Calculated properties

Within DFT-PBEsol, ordered FeS$_{0.25}$Te$_{0.75}$ [Fmm2, no. 42] is found to have a magnetization M of 0.9 μ_B/atom.
Within DFT-r2SCAN, a neutral Nb self-interstitial in niobium monophosphide [I4$_{1}$md, no. 109] (phosphorus-rich, 36 atoms/cell) is found to have a defect formation enthalpy ΔH$_{f}$ of 8.4 eV.
A nanosheet of ordered GeS$_{0.5}$Se$_{0.5}$ was studied in PBE0@PBE, where its ionisation energy equals 4.9 eV.
Within revPBE, AlC$_{2}$V [R3m, no. 160] is found to have a theoretical widest band gap in the vicinity of the Fermi level of 0.868 eV and a theoretical energy separation between the highest filled and lowest empty states of 0.868 eV.
Within PET-OMAD-S (machine-learned potential), germanium [P4$_{3}$2$_{1}$2, no. 96] is found to have an atomic volume of 20 A^3/atom. Measurements on Ge (P43212) find a volume of 20.45 Å³/atom (diffraction).
Within PET-OMAD-S (machine-learned potential), the (11$\bar{2}$0) surface of MoN$_{2}$V [P$\bar{6}$m2, no. 187] (slab thickness = 7.1 Å) is found to have a surface energy σ of 2.2 J m-2.
The (001) surface of Rb5H4Cl [I4/mmm] (6.2 Å film) was studied in PBE+D3(BJ), where its ionisation energy equals 3.6 eV.
Within revPBE+D3(BJ), Al$_{3}$Ba$_{3}$Ge$_{2}$Si [R32, no. 155] (remark: doubtful: it includes the strain energy of another functional's geometry) is found to have an enthalpy of mixing ΔH$_{mix}$ from the P$\bar{6}$m2 end members BaAlGe and BaAlSi of -0.469 meV atom⁻¹.
The (001) surface of rock salt barium monoselenide [Fm$\bar{3}$m, no. 225] (slab thickness = 16.4 Å) was studied in WC, where its conduction band minimum below the vacuum level equals 2.5 eV. In experiments on BaSe (cubic, Fm-3m), the electron affinity is 0.95 eV (298 K).
A sheet of 2H-WSSe [P63mc] (2 layers) was studied in PBE+D3(BJ) (remark: doubtful), where its conduction band minimum below the vacuum level equals 3.3 eV.
Within optB88-vdW, 1T-titanium(IV) sulfide [P$\bar{3}$m1, no. 164] (remark: doubtful) is found to have a density of states within about 0.4 eV of the Fermi energy of 0.198 states/eV per atom.
Within HSEsol, BiO$_{6}$SbSr [P312, no. 149] is found to have a theoretical bandgap energy of 3.2 eV.
The (111) surface of platinum (slab thickness = 6.9 Å) was studied in DFT-PBEsol (remark: doubtful: it includes the strain energy of another functional's geometry), where its surface energy σ equals 2.0 J m-2. Measurements on Pt (Fm-3m) find a mean surface energy of 2.28 J/m² (polycrystal).
Within DFT-PBEsol, the (010) surface of HfO$_{4}$Sn [P2$_{1}$/m, no. 11] (slab thickness = 3.5 Å) (remark: doubtful: it includes the strain energy of another functional's geometry) is found to have a surface energy σ of 1.0 J m-2.
Within DFT-PBEsol, In on the Zn site in zinc aluminate [I4$_{1}$/amd, no. 141] (site fraction 1/4) (remark: doubtful) is found to have a net μ$_{spin}$ per cell of 0.189 μB and a highest spin magnetic moment among all atomic sites of 0.048 μB.
Within DFT-PBE, Mn on the Nb site in CoNbRu$_{5}$Ta [Immm, no. 71] (site fraction 1/4) is found to have an a of 5.440 Å, a lattice parameter b of 5.448 Å, a c of 7.675 Å, a mean distance between the dopant and its 12 nearest neighbours of 2.642 Å and a change in average atomic volume of -1.116 %.
Within DFT-PBEsol, the (001) surface of rutile SnO2 [P42/mnm] (8.0 Å film) is found to have an average nearest-neighbor distance ⟨d$_{NN}$⟩ of 2.009 Å, a slab thickness between the outermost nuclei of 6.665 Å and a smallest interatomic separation of 1.969 Å.
A neutral H interstitial in Si3Ge2Sn [P3m1] (24-atom cell) was studied in DFT-HSE06 (remark: doubtful), where its net μ$_{spin}$ per cell equals 0.000 μB and its highest spin magnetic moment among all atomic sites equals 0.000 μB.
Within revTPSS, Zr2Ti2C3N [R3m] is found to have a density of states within about 0.4 eV of the Fermi energy of 0.205 states/eV per atom.
Within DFT-PBEsol, a neutral Al self-interstitial in AlNbO$_{6}$Pb$_{2}$ [P4/mmm, no. 123] (pure-element reservoirs, 30-atom supercell) (remark: doubtful: it includes the strain energy of another functional's geometry) is found to have a defect formation enthalpy ΔH$_{f}$ of 2.2 eV.
AlCoLiNaO$_{4}$ [Cm, no. 8] was studied in PBEsol0, where its theoretical bandgap energy equals 5.1 eV.
Within DFT-r2SCAN, a nanosheet of palladium dibromide [R$\bar{3}$m, no. 166] (3 ML) is found to have an electron work function of 5.6 eV.
Within DFT-HSE06, the (10$\bar{1}$0) surface of indium(III) nitride (slab thickness = 12.4 Å) is found to have an ionisation energy of 5.7 eV.
Hg on the Al site in ordered Ga$_{0.5}$Al$_{0.5}$Sb [Cm, no. 8] (biaxial ε$_{∥}$ = -1.5% on (11$\bar{2}$0), doping level 1/8) was studied in DFT-PBE (remark: doubtful), where its net μ$_{spin}$ per cell equals 0.153 μB and its highest spin magnetic moment among all atomic sites equals 0.013 μB.
The (100) surface of Cl$_{4}$H$_{2}$Mg$_{3}$ [I4/mmm, no. 139] (slab thickness = 10.9 Å) was studied in HSE06@PBE, where its theoretical E$_{g}$^dir equals 5.386 eV.
The (11$\bar{2}$0) surface of AsBiGaIn [R3m, no. 160] (slab thickness = 8.9 Å) was studied in DFT-PBE, where its surface energy σ equals 0.3 J m-2.
Within HSEsol, Mo substituting for W in a sheet of WTe2 (1 in 12) is found to have a conduction band minimum below the vacuum level of 3.6 eV.
A neutral Sr vacancy in GaN$_{5}$Sr$_{6}$ [P6$_{3}$/mcm, no. 193] (24-atom supercell) was studied in DFT-PBE, where its net μ$_{spin}$ per cell equals 2 μB and its highest spin magnetic moment among all atomic sites equals 0.445 μB.
Within DFT (LDA), Al$_{2}$O$_{6}$Zn$_{3}$ [Cm, no. 8] is found to have an atomic volume of 10 A^3/atom.
The (11$\bar{2}$0) surface of zinc germanium dinitride [R3m, no. 160] (slab thickness = 6.4 Å) was studied in PET-MAD-S 1.6 (machine-learned potential), where its surface energy σ equals 1.4 J m-2.
A nanosheet of Ge$_{2}$IN [Pmn2$_{1}$, no. 31] (1L) was studied in rev-vdW-DF2, where its conduction band minimum below the vacuum level equals 4.4 eV.
Within DFT-PBEsol, sodium metastannate [C2/c, no. 15] is found to have an atomic volume of 12 A^3/atom.